Computed values

K3ZnF6 in P-1, +3% equibiaxial strain in (001)
functional: HSE03
remark: doubtful: a missing or small moment may come from starting with too little spin, or none
calculated band-gap energy: 0.00 eV

Ra2Zn4AsP3 in Amm2
functional: HSE06
calculated band-gap energy: 0.63 eV

SrCaSn2Te4 in P2/m
functional: DD-PBE0
calculated band-gap energy: 1.50 eV

TiSi4C5 in P3m1
functional: HSE06
calculated band-gap energy: 1.68 eV

BaMgOPo in P63mc
functional: HSE06
calculated band-gap energy: 2.53 eV

PdAg in Pm-3m
functional: HSE06
calculated band-gap energy: 0.00 eV

Ti5Ga in Cmmm, uniaxially strained by +3% along [001]
functional: r2SCAN
calculated band-gap energy: 0.00 eV

CdThBr6 in C2/m
functional: HSE06+D3(BJ)
calculated band-gap energy: 4.06 eV

SiGe in P3m1, +4.5% biaxial strain in the (0001) plane, other dimensions held
functional: LAK
calculated band-gap energy: 0.55 eV
lab value: Si0.5Ge0.5 (alloy, amorphous): optical gap = 1.43 eV (film, hydrogenated a-Si,Ge:H, about 50 at.% Ge, magnetron sputtered, Tauc plot)

ordered Mg0.5Zn0.5O in P4/nmm
functional: r2SCAN
calculated band-gap energy: 2.69 eV
lab value: Mg0.5Zn0.5O (alloy): band gap = 4.5 eV (film)

CaZr2Ag2 in I4/mmm, at the lattice parameters of CaZr2Pt2
functional: HISS
calculated band-gap energy: 0.00 eV

TaSi4C5 in Cm
functional: HSE06
calculated band-gap energy: 0.00 eV

KNaSn2Cl6 in R3
functional: HSE06
calculated band-gap energy: 4.13 eV

SrMo2SiGeC in P4mm
functional: PBEsol+DMFT
calculated band-gap energy: 0.00 eV

ordered Ga0.4Al0.6P in I-4m2
functional: HISS
calculated band-gap energy: 2.53 eV

ZnZrPbO5 in P-1
functional: HSE06
calculated band-gap energy: 2.71 eV

ZnAlPS in R3m
functional: PBEsol
calculated band-gap energy: 1.97 eV

AuMgBi in F-43m, at 3 GPa
functional: PBEsol
calculated band-gap energy: 0.00 eV

BaPbTe2 in R3m
functional: SCAN
calculated band-gap energy: 1.62 eV

β-cristobalite SiO2 in I-42d, strained +3% in shear between [110] and [001]
functional: HSE06
calculated band-gap energy: 7.54 eV
lab value: unstrained SiO2 (phase not stated): band gap = 9.0 eV (indirect)

half-Heusler ScRhTe, +2.25% biaxial (001) strain at constant perpendicular cell length
functional: rev-vdW-DF2
calculated band-gap energy: 0.00 eV

Ba2Cu2STeSe in Cm, +2% biaxial strain in the (001) plane
functional: LDA
calculated band-gap energy: 0.80 eV

ZrCuIn in F-43m, at the lattice parameters of ZrAuIn
functional: HSEsol
calculated band-gap energy: 0.00 eV

RbYS2 in R3m
functional: DD-RSH-CAM
calculated band-gap energy: 4.12 eV
lab value: RbYS2 (R-3m): band gap = 4.04 eV (doped, band edge in photoluminescence excitation)